Simulation summary

SmGaGe (space group I41md); PBEsol with Hubbard-I f levels; DFT+Hubbard-I bandgap, when zero or bounded by a 4f state: 0.0 eV
MgPH2Br (space group #17); r2SCAN; cell volume per atom: 22.6 Å³ per atom
CsGaTe2 (space group C2/c); r2SCAN+rVV10; magnetic moment: 0.00 μB per atom
NaV4O8 (space group #8); r2SCAN+U; magnetic moment: 0.38 μB per atom
BaSiOS2 (space group #121); PBE; magnetic moment: 0.00 μB per atom
Zr3Nb2Si3 (space group #193); PBE; cell volume per atom: 18.0 Å³ per atom
MoBr3 (space group #221); r2SCAN+U; maximum local magnetic moment: 2.30 Bohr magnetons; magnetization: 0.00 T; energy advantage of parallel spin alignment over the best alternative arrangement: -93 meV per magnetic atom
MgHf3Re2 (space group #123); r2SCAN; cell volume per atom: 19.1 Å³ per atom
AgFeO3 (space group #221); r2SCAN; magnetic moment: 0.87 μB per atom
CsLuO2 (space group R-3m); r2SCAN+rVV10; density ρ: 8.10 g/cc; formation energy with respect to competing phases: -13 meV atom⁻¹; cohesive energy (E_coh): 5.71 eV atom⁻¹; vs measured: CsLuO2 (phase not stated): density 7.8 g/cm³
KCuGaF6 (space group #129); r2SCAN+rVV10; magnetic moment: 0.00 μB per atom
LiBeAs (space group #160); r2SCAN; cell volume per atom: 13.6 Å³ per atom; vs measured: LiBeAs (P4/nmm): volume 14.57 Å³/atom (diffraction)